DFT results

## BaSnF4 (barium tin tetrafluoride) (P4/nmm)
PBE+D3(BJ) results
unit cell dimension a: 4.404 Å
volumetric mass density: 5.223 g/cc
mean nearest-neighbour (NN) spacing: 2.347 Å
measured: a = 4.356 Å (powder, X-ray diffraction), density = 5.15 g/cm³ (tetragonal, X-ray density)

## Hf3Se8Zr (P2/m), vanadium on the Hf site (site 2 of 2), 1 out of 6
PBE+D3(BJ) results
unit cell dimension a: 6.028 Å
lattice parameter b: 7.344 Å
unit-cell edge length c: 6.372 Å
mean distance between the dopant and its 6 nearest neighbours: 2.562 Å
relative change in volume per atom: -3.093 %

## AlIn3N4 (P3m1)
r2SCAN meta-GGA results
unit cell dimension a: 3.430 Å
unit-cell edge length c: 11.21 Å

## HfO2 (hafnium(IV) oxide) (P42/nmc)
DFT (PBEsol) results
unit cell dimension a: 3.553 Å
unit-cell edge length c: 5.150 Å
volumetric mass density: 10.75 g/cc
mean nearest-neighbour (NN) spacing: 2.051 Å
minimum nearest-neighbour distance: 2.051 Å
measured: HfO2 (phase not stated): density = 10.1 g/cm³

## alpha-dirhodium trioxide
r2SCAN meta-GGA results
unit cell dimension a: 5.146 Å
unit-cell edge length c: 13.89 Å
measured: a = 5.127 Å (I, corundum, 298 K)

## Rb2PtI6 (Fm-3m)
DFT (PBEsol) results
unit cell dimension a: 11.14 Å
measured: a = 11.217 Å (diffraction)

## Al2AsP (Cm), Te on the As site, -3.6% biaxial strain in the (11-20) plane (cubic {110}), 25% Te substitution
DFT (PBEsol) results
unit cell dimension a: 6.581 Å
lattice parameter b: 4.151 Å
unit-cell edge length c: 6.583 Å
mean distance between the dopant and its 4 nearest neighbours: 2.638 Å
relative change in volume per atom: 2.542 %

## Pb2SSe (R-3m), Al on the Pb site, 1 out of 14
DFT (PBEsol) results
unit cell dimension a: 4.226 Å
unit-cell edge length c: 20.54 Å
mean distance between the dopant and its 6 nearest neighbours: 2.564 Å
relative change in volume per atom: -2.720 %

## Ni3Pd2 (C2/m)
DFT (PBE) results
unit cell dimension a: 8.763 Å
lattice parameter b: 2.668 Å
unit-cell edge length c: 6.447 Å
volumetric mass density: 10.09 g/cc
mean nearest-neighbour (NN) spacing: 2.546 Å
lattice angle β of the conventional cell: 121.9 degrees

## InN2Sc (P3m1), (0001) biaxial strain, ε∥ = +3.6%
DFT (PBE) results
unit cell dimension a: 3.694 Å

## BPt2 (P63/mmc)
DFT (PBE) results
unit cell dimension a: 2.939 Å
unit-cell edge length c: 10.42 Å
volumetric mass density: 17.08 g/cc
mean nearest-neighbour (NN) spacing: 2.197 Å
minimum nearest-neighbour distance: 2.197 Å

## SSeZr (P3m1)
PBE+D3(BJ) results
unit cell dimension a: 3.686 Å
unit-cell edge length c: 5.887 Å